DFT results

DFT-LDA run on CuSnO2 (P4mm), sheet, 1 layer finished: ΔE_f = -0.92 eV per atom
DFT (PBE) run on Al2CS (R3m) finished: ΔE_f = -0.48 eV per atom
SevenNet-0 (machine-learned potential) run on orthorhombic copper sulfide (CuS₂) (Pnnm, orthorhombic) finished: ΔE_f = -0.10 eV per atom
WC run on monoclinic lithium niobium oxide (LiNbO₃) (C2/c, monoclinic) (remark: doubtful: it includes the strain energy of another functional's geometry) finished: ΔE_f = -2.65 eV per atom [experiment: LiNbO3 (rhombohedral, R3c): formation enthalpy = -1342 kJ/mol (powder, 298 K, oxide melt solution calorimetry with thermochemical cycle)]
DFT-LDA run on monoclinic Zn₂SiGeN₄ (P2₁, monoclinic) (remark: doubtful: it includes the strain energy of another functional's geometry) finished: ΔE_f = -0.89 eV per atom
r2SCAN meta-GGA run on HfNbCrN3 (P3m1) (remark: doubtful: it includes the strain energy of another functional's geometry) finished: ΔE_f = -1.14 eV per atom
vdW-DF-C09 run on alpha-SnO (P4/nmm, tetragonal) finished: ΔE_f = -1.42 eV per atom [experiment: formation enthalpy = -280.7 kJ/mol (298 K)]
DFT-LDA run on rhombohedral cobalt nickel platinum silicide (Co₆NiPtSi₈) (R3, rhombohedral) (remark: doubtful: it includes the strain energy of another functional's geometry) finished: ΔE_f = -0.65 eV per atom
PET-OMat-S (machine-learned potential) run on orthorhombic potassium zinc telluride (K₂ZnTe₂) (Ibam, orthorhombic) finished: ΔE_f = -0.89 eV per atom
DFT-LDA run on Ti3Al2N5 (C2/m) (remark: doubtful: it includes the strain energy of another functional's geometry) finished: ΔE_f = -2.12 eV per atom
DFT (PBE) run on tetragonal Mn-Co-Ni compound MnCoNi₆ (P4/mmm, tetragonal) finished: ΔE_f = -0.05 eV per atom
r2SCAN meta-GGA run on orthorhombic zirconium oxide (ZrO₂) (Pnma, orthorhombic) (remark: doubtful: it includes the strain energy of another functional's geometry) finished: ΔE_f = -3.58 eV per atom [experiment: ZrO2 (α, monoclinic, P21/c): formation enthalpy = -263.04 kcal/mol, or -3.8022 eV/atom (single crystal, 298.15 K)]